First-principles data

Task: estimate the PBEsol+SOC result for Sr2CoPd3Zn4 (space group P-4m2).
Answer: magnetic moment 0.04 μB per atom

Task: estimate the r²SCAN-L result for RuBiK2O6 (space group Fm-3m, No. 225).
Answer: magnetic moment 0.10 μB per atom

Task: estimate the optB88-vdW result for ferberite (FeWO4) (space group P2/c) (+0.75% biaxial strain in the (001) plane).
Answer: magnetic moment 0.67 μB per atom

Task: estimate the optB86b-vdW+U result for AgGdOS (space group P4/nmm, No. 129).
Answer: magnetic moment 1.75 μB per atom

Q: What does TM give for plutonium antimonide (PuSb) (space group P6_3/mmc, No. 194)?
A: The magnetic moment is 2.50 μB per atom.
As measured, PuSb (Fm-3m) has a saturation moment per atom of 0.34 μB (single crystal, 5 K, SQUID magnetization).

Task: estimate the DFT (PBEsol) result for V2AlO6 (space group C2/m).
Answer: magnetic moment 0.11 μB per atom

Task: estimate the hybrid DFT (HSE06) result for an ultrathin sheet of americium(III) oxybromide (AmOBr).
Answer: magnetic moment 2.00 μB per atom

Q: What does DFT (PBEsol) give for Cu3WTi4 (space group P4/mmm, No. 123) (-4.5% biaxial strain in the (100) plane, other dimensions held)?
A: The magnetic moment is 0.20 μB per atom.